| Formula | Symmetry | System | Method | Remark | Result | measured |
|---|---|---|---|---|---|---|
| cuprite-type argentous oxide | - | P$_{\mathrm{O}}$, 1 in 8 | DFT (r2SCAN) | - | lattice constant a 4.821 Å; mean distance from the doped site to its 4 nearest neighbours 2.288 Å; change in volume per atom 4.325 % | - |
| Hf$_2$N$_2$O(100) surface | C2/m, no. 12 | 11.1 Å film | PBE0+D3(BJ) | - | theoretical smallest direct gap 4.104 eV | - |
| MnP-type nickel monosilicide(001) surface | - | 10.9 Å film | DFT-LDA | - | mean distance to the nearest neighbour 2.243 Å; distance between the film's outermost nuclei 9.501 Å; shortest distance between two atoms 2.214 Å | - |
| periclase (magnesia) | - | V$_{\mathrm{Mg}}$ (q = 0), 32-atom cell | WC | doubtful: the moment doesn't fit the electron count, so bands are partly filled on this k-mesh | net spin moment of the cell 1.782 μB; largest spin moment on one atom 0.152 μB | - |
| MoPt$_2$(001) surface | Immm, no. 71 | 16.5 Å film | DFT (PBE) | doubtful: it includes the strain energy of another functional's geometry | surface energy 2.2 J/m2 | - |
| AlB3N4 | - | sheet | PBE+D3 | - | ionization energy 5.6 eV | - |
| demicheleite-(I) (BiSI) | Pnma | Te substituting for I, 1 in 8 | r2SCAN+D4 | doubtful: it includes the strain energy of another functional's geometry | substitution energy 1.8 eV | - |
| rutile hafnium dioxide(100) surface | - | 12.0 Å film | DFT (PBEsol) | - | surface energy 1.4 J/m2 | - |
| Sn$_8$Ge$_4$Pb$_3$Si | P3m1, no. 156 | - | PET-OMAD-S (machine-learned potential) | - | elastic constant C44 15.54 GPa; highest zone-centre vibration of the computed cell 301.4 cm⁻¹; energy of mixing from Sn2GeSi and Sn2GePb in the P3m1 structure -4.328 meV/atom; Poisson's ratio (Hill average) 0.316; longitudinal speed of sound in a polycrystal 3.285 km/s; transverse speed of sound in a polycrystal 1.704 km/s | - |
| SnSSe | P2/m | sheet, 2 layers | PBEsol+D3 | - | theoretical band gap 0.8 eV | SnSSe (alloy, P-3m1): band gap 1.59 eV (nanostructure, diffuse reflectance) |
| CoAsS (cobalt arsenic sulfide) | P2$_1$3, no. 198 | - | PET-OMat-S+D3(BJ) (machine-learned potential) | - | formation energy -0.6 eV/atom | - |
| In$_2$BPSb$_2$(11$\bar{2}$0) surface | P3m1, no. 156 | 8.4 Å film | PET-OMat-S (machine-learned potential) | - | surface energy 0.3 J/m2 | - |
| In2GaAl2P5 | R3m | - | DFT (PBEsol) | - | hole mass (harmonic mean over directions) 0.244 m_e | - |
| monoclinic KO3Cl | P21/m | (010) surface, 5.6 Å film | DFT (r2SCAN) | - | mean distance to the nearest neighbour 1.717 Å; distance between the film's outermost nuclei 5.076 Å; shortest distance between two atoms 1.472 Å | - |
| Ga2TeSe | P-6m2 | neutral Li interstitial, 32-atom cell, from the pure elements | r2SCAN+D3(BJ) | doubtful | formation energy -0.6 eV | - |
| LiPd$_2$Sb | Fm$\bar{3}$m, no. 225 | - | DFT-LDA | - | density of states within about 0.4 eV of the Fermi level 0.436 states/eV per atom | - |
| MgZn2S3 | P3m1 | Sn substituting for Zn (site 1 of 2), under +1% of biaxial strain in the (0001) plane ({111} on the underlying cubic axes), 1 in 8 | DFT-LDA | - | substitution energy 2.0 eV | - |
| hcp zirconium(0001) surface | - | 10.3 Å film | ADP (force field) | - | surface energy 0.9 J/m2 | Zr (α (hcp), P63/mmc): mean surface energy 1.9 J/m² |
| NbSiC$_2$ | P3m1, no. 156 | - | DFT (r2SCAN) | - | formation energy -0.1 eV/atom | - |
| SnPb$_2$S$_3$(100) surface | Immm, no. 71 | 8.3 Å film | DFT-LDA | - | ionization energy 4.6 eV | - |
| corundum-type indium sesquioxide | R$\bar{3}$c, no. 167 | Ce$_{\mathrm{In}}$, 25% Ce | DFT (PBEsol) | - | lattice constant a 5.654 Å; lattice constant c 14.78 Å; mean distance from the doped site to its 6 nearest neighbours 2.356 Å; change in volume per atom 7.292 % | - |
| SiP$_2$ (silicon diphosphide) | Pbam, no. 55 | - | hybrid DFT (HSE06) | - | theoretical smallest direct gap 1.280 eV | optical gap 1.89 eV (300 K, optical absorption) |
| CsLi$_2$Cl$_3$ | Cmcm, no. 63 | Mn$_{\mathrm{Li}}$, 1 in 8 | SevenNet-0 (machine-learned potential) | - | substitution energy 2.3 eV | - |
| WMoSe$_3$Te | P3m1, no. 156 | V$_{\mathrm{W}}$ (q = 0), 24-atom cell, from the pure elements | DFT-LDA | doubtful: it includes the strain energy of another functional's geometry | formation energy 4.8 eV | - |
| NaCl-type barium monoxide(001) surface | - | 13.7 Å film | DFT-LDA | - | electron affinity 1.5 eV | BaO (Fm-3m): electron affinity 0.6 eV (approximate, oxide cathode, photoemission and absorption thresholds) |
| GeSiN$_2$O(001) surface | P2$_1$, no. 4 | 4.8 Å film | PET-OMAD-S (machine-learned potential) | - | surface energy 1.5 J/m2 | - |
| GaAl$_2$N$_3$ | P3m1, no. 156 | Sn$_{\mathrm{Ga}}$, 1 in 4 | DFT (PBEsol) | - | lattice constant a 3.155 Å; lattice constant c 7.755 Å; mean distance from the doped site to its 4 nearest neighbours 2.080 Å; change in volume per atom 3.427 % | - |
| AuCuSb(010) surface | Pmm2, no. 25 | 10.5 Å film | DFT (PBEsol) | - | mean distance to the nearest neighbour 2.639 Å; distance between the film's outermost nuclei 8.740 Å; shortest distance between two atoms 2.523 Å | - |
| cadmium metagermanate ilmenite | - | Sb$_{\mathrm{Cd}}$, 25% Sb | SCAN | - | net spin moment of the cell 0.968 μB; largest spin moment on one atom 0.162 μB | - |
| MoW$_3$Te$_8$ | Pm, no. 6 | V$_{\mathrm{W}}$ (q = 0) (site 1 of 3), 24-atom cell | optB88-vdW | - | density of states within about 0.4 eV of the Fermi level 0.462 states/eV per atom | - |
| Cs4RbCa2As3 | I4/mmm | - | PET-MAD-S 1.6+D3(BJ) (machine-learned potential) | - | shear modulus (Hill average) 13.01 GPa; Young's modulus (Hill average) 32.46 GPa; elastic constant C11 40.23 GPa; elastic constant C12 15.47 GPa; elastic constant C13 10.50 GPa; elastic constant C33 39.63 GPa | - |
| AgO (silver monoxide) | I4$_1$/a, no. 88 | (001) surface plane, 9.2 Å film | LAK | doubtful: it includes the strain energy of another functional's geometry | surface energy 0.8 J/m2 | - |